Simulation summary

Within HSE06, ZnCdMgS₃ [P3m1, no. 156] is found to have a theoretical E_g (direct) of 2.701 eV.

Within optB86b-vdW, ordered In₀.₆Al₀.₄As₀.₆P₀.₄ [Cm, no. 8] (remark: doubtful: it includes the strain energy of another functional's geometry) is found to have a formation energy from the elements of -0.3 eV/atom.

Within HSE06, PtLaN [P4₂/mmc, no. 131] (remark: doubtful: it includes the strain energy of another functional's geometry) is found to have a formation energy from the elements of -1.0 eV/atom.

ZnPdLa₂As₂O₂ [P4̄m2, no. 115] (+0.8% uniaxial strain along [100]) was studied in HSE06, where its theoretical electronic band gap equals 0.0 eV.

Bi₂Zn₃CaN₆ [P1, no. 1] was studied in PBEsol, where its Voigt–Reuss–Hill shear modulus equals 42.64 GPa, its modulus of elasticity (Hill average) equals 113.9 GPa, its highest phonon frequency at q = 0 for the cell used in the calculation equals 628.3 1/cm, its Poisson's ratio (Voigt–Reuss–Hill average) equals 0.336, its v_L (polycrystal) equals 4.964 km/s and its transverse sound velocity v_t of the polycrystalline aggregate equals 2.468 km/s.

Ga5N4As [Imm2] was studied in r²SCAN+rVV10, where its N(E) within ~0.2 eV of E_F equals 0.051 states/eV per atom.

Within PET-OMat-S+D3(BJ) (machine-learned potential), ordered Ga₀.₂Al₀.₈N [I4/m, no. 87] is found to have a Voigt–Reuss–Hill shear modulus of 190.9 GPa, a modulus of elasticity (Hill average) of 457.8 GPa, a C11 of 464.6 GPa, a C12 of 122.7 GPa, a C13 of 171.2 GPa and a C33 of 419.7 GPa.

Within r2SCAN, Cu3VS2Te2 [Cmm2] is found to have a cell volume per atom of 22 Å³ per atom.

SnPdZr [P6₃mc, no. 186] was studied in PBEsol, where its theoretical electronic band gap equals 0.0 eV.

Within r²SCAN+SOC, ordered Sn₀.₉Si₀.₁ [I4̄, no. 82] is found to have a formation energy from the elements of 0.0 eV/atom.

Within PET-OMAD-S (machine-learned potential), Ga₆InP₇ [R3m, no. 160] is found to have a cell volume per atom of 21 Å³ per atom.

Rb₂SnGeSbBi [Cm, no. 8] was studied in optB88-vdW (remark: doubtful: it includes the strain energy of another functional's geometry), where its formation energy referenced to the P3m1 phases of Rb₂Sn₂SbBi and Rb₂Ge₂SbBi equals 6.572 meV per atom.

TiSiC₂ [P4̄m2, no. 115] (at 4.5 GPa) was studied in PET-OMat-S (machine-learned potential), where its cell volume per atom equals 12 Å³ per atom.

CuMn₂Si [P4/mmm, no. 123] was studied in PET-OMat-S (machine-learned potential), where its formation energy from the elements equals -0.2 eV/atom.

AgCaP [P6₃/mmc, no. 194] was studied in r2SCAN, where its bulk modulus B equals 68 GPa.

Within HSE06, ordered GaP₀.₈Sb₀.₂ [I4̄m2, no. 119] is found to have a theoretical E_g (direct) of 1.473 eV.

AlCrMn [P4/nmm, no. 129] was studied in PBEsol, where its N(E) within ~0.2 eV of E_F equals 0.828 states/eV per atom, its Voigt–Reuss–Hill shear modulus equals 130.0 GPa, its modulus of elasticity (Hill average) equals 323.4 GPa, its C11 equals 374.6 GPa, its C12 equals 124.4 GPa and its C13 equals 148.5 GPa.

Within PBEsol, SnZr₃ [Pm3̄m, no. 221] is found to have a softest optical mode frequency at q = 0 (negative if unstable) of 148.9 1/cm.

Au₂InAg [Pmm2, no. 25] was studied in optB88-vdW, where its N(E) within ~0.2 eV of E_F equals 0.334 states/eV per atom and its average v_F equals 9.910 10⁵ m/s.

Within r²SCAN+rVV10, BaSrAg [I4mm] (remark: doubtful) is found to have an average v_F of 3.755 10⁵ m/s.

Experimentally, InS (Pnnm) has a smallest direct gap of 2.58 eV (orthorhombic, single crystal, 10 K, optical absorption). Within B1WC, InS [Pnnm] is found to have a theoretical E_g (direct) of 2.603 eV.

Within PBEsol, AlNiRuSc [F4̄3m, no. 216] is found to have a N(E) within ~0.2 eV of E_F of 0.268 states/eV per atom and an average v_F of 3.558 10⁵ m/s.

Within MACE-MPA-0 (machine-learned potential), Ga₄BAs₅ [R3m, no. 160] (-0.5% uniaxial strain along [11-20]) is found to have an energy relative to the unstrained structure of 0.162 meV per atom and a uniaxial stress (tension positive) of -0.476 GPa.

Within SevenNet-0 (machine-learned potential), Mo2PtNi [Pmm2] is found to have a formation energy from the elements of -0.3 eV/atom.

ordered Hf₀.₅Zr₀.₅N [Pmma, no. 51] was studied in PET-OMAD-S (machine-learned potential) (remark: without LO-TO splitting), where its maximum zone-center phonon frequency (no LO-TO splitting) equals 637 1/cm.

KRbSe [Pnma, no. 62] was studied in HSE06, where its highest phonon frequency at q = 0 for the cell used in the calculation equals 143.4 1/cm.

GaYF₆ [Fm3̄m, no. 225] (+2% biaxial strain in the (001) plane) was studied in r2SCAN, where its energy relative to the unstrained structure equals 10.27 meV per atom and its direction-averaged in-plane stress σ_ip (positive for tension) equals 4.689 GPa.

Within HSE06, Al₂La₃ [Immm, no. 71] (on the lattice of La3In2) (remark: without LO-TO splitting) is found to have a maximum zone-center phonon frequency (no LO-TO splitting) of 256 1/cm.

Al₂Ag₂La [I4/mmm, no. 139] (on the lattice of LaAg2Sn2) was studied in HSE06, where its N(E) within ~0.2 eV of E_F equals 0.676 states/eV per atom.

Within r2SCAN, Pt₁₀RhIr [I4/mmm, no. 139] (at 3 GPa) (remark: without LO-TO splitting) is found to have a maximum zone-center phonon frequency (no LO-TO splitting) of 209 1/cm.

BaPt3 [R-3m] was studied in PBEsol, where its C44 equals 4.12 GPa and its Poisson's ratio (Voigt–Reuss–Hill average) equals 0.322.

FeB-type titanium monosilicide was studied in HSE06, where its cell volume per atom equals 15 Å³ per atom.